Calculated properties

Task: estimate the PBE result for BeC2O in No. 187.
Answer: volume per atom 12.4 Å3/atom

Q: What does r2SCAN give for BaCdAs in Cmc21?
A: The volume per atom is 30.0 Å3/atom.

Q: What does r2SCAN give for MnF3 (manganese(III) fluoride) in No. 167?
A: The volume per atom is 13.7 Å3/atom.
Experiment gives MnF3 (C2/c) a volume of 12.55 Å³/atom (diffraction).

Q: What does r2SCAN give for Mn3Co3B2C in No. 189?
A: The volume per atom is 9.2 Å3/atom.

Q: What does r2SCAN+U give for CoFeVO5 in No. 15?
A: The volume per atom is 12.1 Å3/atom.

Q: What does r2SCANh give for Na2FeO4 (sodium ferrate) in No. 63?
A: The volume per atom is 13.3 Å3/atom.

Task: estimate the r2SCAN result for MgCuAs in P63mc.
Answer: volume per atom 17.4 Å3/atom
As measured, MgCuAs (P4/nmm) has a volume of 16.31 Å³/atom (diffraction).

Task: estimate the HSE06 result for BaW2O7 in P-6m2.
Answer: volume per atom 30.1 Å3/atom

Task: estimate the PBE result for Ni3SnSi2 in No. 36.
Answer: volume per atom 14.2 Å3/atom

Task: estimate the r2SCAN result for LiAc2TaO6 in P21/c.
Answer: volume per atom 13.5 Å3/atom

Q: What does r2SCAN give for MnFeCoIr in No. 216?
A: The volume per atom is 12.9 Å3/atom.

Task: estimate the r2SCAN+U result for ZnFe4GaO8 in No. 160.
Answer: volume per atom 10.7 Å3/atom